[r2SCAN+rVV10] trigonal Ca2TeCl2 (P-3m1, #164): net spin moment = 0.00 μ_B/atom
[LDA] 1:1:1 Br/H/SiH3-terminated Si(111) surface (ε = −1%): grafting energy = -0.353 eV per site, IE = 4.96 eV, χ = 4.58 eV
[DFT (r2SCAN)] rhombohedral YCuOS (R-3m, #166): formation energy per atom = -2.26 eV atom⁻¹
[DFT (r2SCAN)] Fe2VSi (Fm-3m): cell volume per atom = 11.2 Å³ per atom; vs measured: volume 11.15 Å³/atom (diffraction)
[B3LYP-D3(BJ)] HF + CF₃COOH (T = 260 °C, p = 10000 Pa) (remark: the pressure is the additive's, beside 1,000 Pa of HF): helper's saddle-point energy on nitride = -0.46 eV, additive-assisted transition-state energy on oxide = 0.26 eV
[RPBE] orthorhombic CoRh3Ir2P3 (100) (Pmmm, #47): DFT (RPBE) adsorption energy for N* = -0.38 eV, DFT (RPBE) adsorption energy for O* = -0.10 eV, DFT-RPBE ΔΔE_ads(N − O) = -0.28 eV
[DFT (PBE)] H3CO–Si–NH–Si(O)(O)–H dimers at −1% strain: strain and crowding energy E_strain+crowding = 0.58 eV per dimer, IE = 3.62 eV
[DFT (r2SCAN)] Ca2CuO2Cl (R-3m): cell volume per atom = 18.0 Å³ per atom
[PBEsol] SiO2: α-quartz with 1 F and 2 H added, in charge state −1, structure bd540b: energy referenced to the starting point = -1.01 eV
[r2SCAN+rVV10] KIn3S4 (I422): formation energy per atom = -0.86 eV atom⁻¹
[hybrid DFT (HSE06)] BaNd2CuO5 (P4/mbm) (remark: 4f levels left out): calculated band gap = 3.59 eV
[DFT (r2SCAN)] tetragonal Na2CaGeO4 (P-421c, #114), no spin: density = 3.69 g/cm³, cohesive energy per atom = 4.62 eV atom⁻¹